Simulation summary

With LDA, we obtain for Ba2TiTaO6 (space group P4/mmm, no. 123) (remark: doubtful: it includes the strain energy of another functional's geometry) an energy of formation of -3.42 eV per atom. With PBEsol, we obtain for TaNb2VC2 (space group Cm) (remark: doubtful: it includes the strain energy of another functional's geometry) an energy of formation of -0.52 eV per atom. Calculations on CdSnPbCl6 (space group P312, no. 149) with PBE (remark: doubtful: it includes the strain energy of another functional's geometry) yield an energy of formation of -1.08 eV per atom. Calculations on SnSrHf2O6 (space group P4/mmm, no. 123) with LDA (remark: doubtful: it includes the strain energy of another functional's geometry) yield an energy of formation of -3.35 eV per atom. Calculations on Sn2Ge3SSe4 (space group Cm, no. 8) with PBEsol yield an energy of formation of -0.30 eV per atom. Calculations on TiSiO4 (space group F-43m, no. 216) with PBE yield an energy of formation of -2.85 eV per atom. Calculations on Mg3Zn4O7 (space group Cm, no. 8) (Cm configuration, 52% heteroatomic pairs) with PBEsol yield an energy of formation of -2.00 eV per atom. With PBEsol, we obtain for CaMgTe2Se8 (space group I-4, no. 82) an energy of formation of -0.29 eV per atom. Calculations on Ge3Si3N8 (space group R3) with PET-OMAD-S (machine-learned potential) yield an energy of formation of -0.65 eV per atom. With rVV10, we obtain for GeSc2Te4 (space group R-3m, no. 166) an energy of formation of -0.83 eV per atom. Calculations on W3TaS2Se6 (space group P3m1, no. 156) with LDA (remark: doubtful: it includes the strain energy of another functional's geometry) yield an energy of formation of -0.74 eV per atom. Calculations on In3GaAl2N6 (space group P3m1, no. 156) with PBE (remark: doubtful: it includes the strain energy of another functional's geometry) yield an energy of formation of -0.34 eV per atom. With LDA, we obtain for TiWO5 (space group I4mm, no. 107) an energy of formation of -2.73 eV per atom. With PET-OMat-S+D3(BJ) (machine-learned potential), we obtain for In2SeS (space group P-6m2, no. 187) (P-6m2 configuration, 0% heteroatomic pairs) an energy of formation of -0.54 eV per atom. Calculations on V2ZrSnH2 (space group Pmm2) with PBE yield an energy of formation of -0.07 eV per atom. With SCAN, we obtain for KLiTa2O6 (space group R3, no. 146) (remark: doubtful: it includes the strain energy of another functional's geometry) an energy of formation of -2.90 eV per atom. Calculations on Cd3BiSb (space group Cmme) with PET-OMAD-S (machine-learned potential) yield an energy of formation of 0.18 eV per atom. Calculations on CrGa4 (space group Immm, no. 71) with MACE-MPA-0 (machine-learned potential) (remark: not the ground state) yield an energy of formation of 0.13 eV per atom. Calculations on PdSe (space group Fm-3m, no. 225) with PBE (remark: doubtful: it includes the strain energy of another functional's geometry) yield an energy of formation of -0.15 eV per atom. Calculations on Cs2Sn2Cl3Br3 (space group P-4m2, no. 115) with PBE+D3 yield an energy of formation of -1.56 eV per atom. With PBEsol, we obtain for V3CdN (space group Pm-3m, no. 221) (remark: doubtful) an energy of formation of -0.48 eV per atom. Calculations on VNbN2 (space group P-6m2) with PBEsol yield an energy of formation of -1.33 eV per atom. With PBEsol, we obtain for AgCuSn2 (space group P3m1, no. 156) an energy of formation of 0.15 eV per atom. With PBEsol, we obtain for RbYOSe (space group Pmm2) an energy of formation of -1.97 eV per atom. Calculations on AuAlNI (space group R3m, no. 160) with LDA (remark: doubtful: it relaxed to a cell whose proportions differ from the given one's by over 8%) yield an energy of formation of -0.46 eV per atom. Calculations on CdPtSe2 (space group P-3m1) with PBE yield an energy of formation of -0.21 eV per atom. With PBE, we obtain for ZnSO4 (space group F-43m, no. 216) an energy of formation of -1.33 eV per atom. When ZnSO4 (Pnma) is measured, the formation enthalpy is -983 kJ/mol, or -1.698 eV/atom (powder, standard thermochemical table). Calculations on NaLiO (space group P6_3/mmc, no. 194) with LDA yield an energy of formation of -1.70 eV per atom. Calculations on ZrSiO4 (space group P2) with r2SCAN (remark: doubtful: it includes the strain energy of another functional's geometry) yield an energy of formation of -3.25 eV per atom. Experiment gives ZrSiO4 (zircon, I41/amd) a formation enthalpy of -2033.4 kJ/mol, or -3.5125 eV/atom (298 K). With revPBE, we obtain for SrPbTi2O6 (space group I-42m, no. 121) (remark: doubtful: it includes the strain energy of another functional's geometry) an energy of formation of -2.50 eV per atom. With rVV10, we obtain for Sb4SeS (space group Pc, no. 7) (remark: doubtful: it includes the strain energy of another functional's geometry) an energy of formation of 0.02 eV per atom. With vdW-DF, we obtain for CrCo3 (space group R-3m, no. 166) (remark: doubtful: it includes the strain energy of another functional's geometry) an energy of formation of 0.13 eV per atom.